Computed values

Within B3LYP, Ga3AlP2Sb2 (Cmm2, no. 35) is found to have a bulk modulus of 59 GPa.

HfSn2PtS8 (C2/m, no. 12) (ε_biax = +1.5% in the (100) plane) was studied in BEEF-vdW, where its theoretical band gap equals 0.73 eV.

Within HSE06, TiPd7 (I4/mmm) is found to have a formation energy of -0.48 eV per atom.

Zr3GeO8 (P-43m, no. 215) was studied in MACE-MPA-0 (machine-learned potential), where its bulk modulus equals 230 GPa.

ZrTaAu8 (Cmmm, no. 65) was studied in HSE06, where its density of states within about 0.2 eV of the Fermi level equals 0.403 states/eV per atom.

SrMnSnSb (Cmcm) was studied in HISS, where its net magnetic moment equals 1.17 μB per atom.

Within PBEsol, MgSnAsP (I212121, no. 24) is found to have a bulk modulus of 55 GPa.

Ta2Nb2CN (P3m1, no. 156) (ε_biax = +2% in the (11-20) plane) was studied in PBEsol, where its density of states within about 0.2 eV of the Fermi level equals 0.386 states/eV per atom, its energy relative to the unstrained cell equals 16.59 meV/atom and its mean in-plane stress, positive in tension equals 9.610 GPa.

InAl5P6 (R3, no. 146) was studied in PET-OMat-S (machine-learned potential), where its volume equals 21.7 Å³ per atom.

Within SevenNet-l3i5 (machine-learned potential), RhCu2In (P4/mmm, no. 123) (+2.4% axial strain along [001] at fixed cross-section) is found to have a lowest optical phonon at the zone centre (negative if imaginary) of 100.1 cm⁻¹.

Within r²SCAN, Hg2MgSTe2 (Cm, no. 8) (remark: without LO-TO splitting) is found to have a highest zone-center phonon frequency of 340 cm⁻¹.

BaLa2O4 (Fd-3m, no. 227) was studied in r2SCAN+D4, where its mean electronic relative permittivity equals 3.713, its long-wavelength refractive index (mean over directions) equals 1.927 and its birefringence (extraordinary less ordinary index) equals 0.000.

Within PET-OMat-S+D3(BJ) (machine-learned potential), wurtzite BeO (P63mc) (at 6 GPa) is found to have a volume of 6.7 Å³ per atom. Measurements on BeO (P63mc) at ambient pressure find a volume of 6.90 Å³/atom (diffraction).

Within HSE06, Cu2In (R3m) (on the lattice of Ag2In) is found to have a theoretical band gap of 0.00 eV.

Within PET-OMat-S (machine-learned potential), K2Ba2AsP (P-4m2, no. 115) is found to have a lowest optical phonon at the zone centre (negative if imaginary) of 47.69 cm⁻¹.

Hf2PbSiO8 (Cmm2, no. 35) was studied in PET-OMat-S (machine-learned potential), where its volume equals 11.9 Å³ per atom.

MgCdSe2 (Pmc21, no. 26) was studied in r²SCAN, where its volume equals 27.5 Å³ per atom.

CsAuF6 (R-3) (-3% biaxial strain in the (10-10) plane, other dimensions held) was studied in r²SCAN, where its static dielectric constant equals 4.2.

Within HSE06, Hg4S3Se (I4/mmm, no. 139) (in the Cd4S3Se lattice) is found to have a theoretical band gap of 0.00 eV.

CsTaO3 (Cmmm, no. 65) was studied in SevenNet-0+D3(BJ) (machine-learned potential), where its volume equals 15.0 Å³ per atom.

HgCd3S2Te2 (P3m1) was studied in r²SCAN, where its lowest optical phonon at the zone centre (negative if imaginary) equals 18.54 cm⁻¹.

Within r²SCAN, La2Ag4Zn3In (Amm2) is found to have a transverse speed of sound in a polycrystal of 1.121 km/s and an elastic Debye temperature of 135.8 K.

Within PET-OMat-S (machine-learned potential), HfZn7 (Fm-3m) is found to have a formation energy of -0.01 eV per atom.

Within r²SCAN, PdAuSn2 (P-3m1) is found to have a resistivity times mean free path, ρλ (along c) of 12.87 10⁻¹⁶ Ω m².

Cd3ZnS3Te (Pm, no. 6) ((010) biaxial strain, ε_∥ = +1%, ε_⊥ = 0) was studied in DD-r2SCANH, where its theoretical smallest direct gap equals 2.072 eV.

Within r²SCAN, Ca2ZnNAs (P21/m, no. 11) is found to have a lowest optical phonon at the zone centre (negative if imaginary) of 72.28 cm⁻¹, a mean lattice thermal conductivity at 300 K of 4.131 W/(m K) and a mean lattice thermal conductivity at 300 K with a single isotope of each element of 4.178 W/(m K).

Within PET-OMat-S (machine-learned potential), ScTiCu4Al2 (P4/mmm, no. 123) is found to have a lowest optical phonon at the zone centre (negative if imaginary) of 63.75 cm⁻¹.

SrMgAu2Zn2 (P-3m1) was studied in PET-OMat-S (machine-learned potential), where its shear modulus (Hill average) equals 23.12 GPa, its Young's modulus (Hill average) equals 60.88 GPa, its elastic constant C11 equals 110.9 GPa, its elastic constant C12 equals 58.44 GPa, its elastic constant C13 equals 32.92 GPa and its elastic constant C33 equals 61.87 GPa.

Cd2HgS3 (P3m1, no. 156) was studied in LDA, where its volume equals 24.1 Å³ per atom.

MgHg2BeZn2S6 (Cm, no. 8) was studied in PBEsol (remark: doubtful), where its static dielectric constant equals 11.0.

ZnLaSn (P4/nmm) was studied in PBEsol, where its lowest optical phonon at the zone centre (negative if imaginary) equals 70.09 cm⁻¹, its resistivity from phonons at 300 K (in the basal plane) equals 33.05 μΩ cm, its resistivity from phonons at 300 K (along c) equals 62.08 μΩ cm, its electron-phonon coupling constant λ equals 0.399 and its electrons' mean free path at 300 K equals 5.276 nm.

orthorhombic HgO was studied in BEEF-vdW, where its volume equals 18.3 Å³ per atom. As measured, it has a volume of 16.07 Å³/atom (diffraction).